Calculated properties

zinc-blende BP in F-43m, -1.5% uniaxial strain along [110] by PBEsol+D3(BJ) => calculated band gap 0.9 eV [experiment: unstrained BP (zinc blende, F-43m): band gap 2.0 eV]
SrCd2As2 in C2/m by HSE06@PBE => calculated band gap 0.9 eV
calcium carbide in I4/mmm, biaxially strained by +2.4% in the (100) plane by HSE06@PBE => calculated band gap 2.5 eV
rock-salt CsCl in Fm-3m by GW (G₀W₀@PBE) => calculated band gap 7.6 eV [experiment: CsCl (Pm-3m): band gap 8.4 eV (approximate, exciton absorption not clearly separated, optical absorption)]
NiAsS in P213 by PBEsol => calculated band gap 0.0 eV
Al3AsSb2 in I-4m2 by PBE => calculated band gap 0.9 eV
β-sodium azide, at 6 GPa by GW (G₀W₀@PBE) => calculated band gap 7.4 eV
O3-NaRhO2 in R-3m by HSE06@PBE => calculated band gap 3.1 eV [experiment: band gap 1.8 eV (298 K, UV-vis diffuse reflectance)]
NiAs-type titanium arsenide by LDA => calculated band gap 0.0 eV
hexagonal lanthanum oxysulfide, biaxially strained by +2.4% in the (0001) plane by HSE06@PBE => calculated band gap 4.5 eV
lithium cyanamide in I4/mmm, biaxially strained by +3% in the (001) plane by r2SCAN => calculated band gap 4.0 eV
zinc blende indium arsenide by HSE06 => calculated band gap 0.5 eV [experiment: band gap 0.35 eV (zincblende, 300 K)]